Computed values

Compound	Space group	Case	experimental value	Method	Remark	Result
GaAl5N6	Cm	neutral N vacancy (site 4 of 6), 24-atom cell	-	revPBE+D3(BJ)	doubtful	total spin moment per cell 0.122 Bohr magnetons; highest spin magnetic moment among all atomic sites 0.038 Bohr magnetons
C15 MgZn2	Fd-3m	neutral Mg vacancy, 24-atom cell, Mg-rich	-	PBE+D3(BJ)	doubtful: it includes the strain energy of another functional's geometry	ΔEf 1.4 eV
ordered Sb2S1.5Se1.5	No. 26	isolated sheet, 1 layer	-	PBE+D3(BJ)	-	enthalpy of formation -0.2 eV/atom
β-diniobium nitride (10-10)	-	18.2 Å film	-	DFT-r2SCAN	-	workfunction 3.9 eV
Ca6SiCO2	No. 225	-	-	DFT-PBE	-	bulk modulus K 62 GPa
CSi7	P3m1	(11-20) surface, 7.3 Å film	-	DFT-PBEsol	-	calculated lowest direct bandgap 0.518 eV
MnS	R-3m	-	MnS (α, Fm-3m): ordered moment = 5 μB (for Mn, low temperature, neutron diffraction)	DFT-PBEsol	-	highest spin magnetic moment among all atomic sites 4.039 Bohr magnetons
GaAl2P3 (11-20)	No. 156	5.8 Å film	-	DFT-PBEsol	-	nearest-neighbor distance averaged over all atoms 2.339 angstrom; height difference between the highest and lowest nuclei in the film 4.264 angstrom; shortest interatomic contact 2.317 angstrom
AlBP2	No. 115	silicon atom occupying a phosphorus lattice site (SiP), 1 in 16	-	PET-OMat-S (machine-learned potential)	-	ΔE_sub 1.4 eV
molybdenum diarsenide (MoAs2)	No. 12	-	a = 9.064, b = 3.295, c = 7.715 Å (on the paper's own axes)	DFT-PBEsol	-	ρ_calc 8.195 g/cm3; nearest-neighbor distance averaged over all atoms 2.536 angstrom; lattice parameter a 9.051 angstrom; unit-cell parameter b 3.280 angstrom; lattice parameter c 7.682 angstrom; cell angle beta (conventional cell) 119.1 degrees
SrMg2Sb2	P-3m1	neutral Sr-on-Mg antisite, 30-atom cell, from the pure elements	-	DFT-PBE	doubtful	ΔEf 0.0 eV
B1 hafnium nitride	-	neutral interstitial carbon (C_i), 32-atom cell	-	DFT-PBEsol	-	near-Fermi-level density of states (DOS, window half-width ≈ 0.4 eV) 0.266 states/eV per atom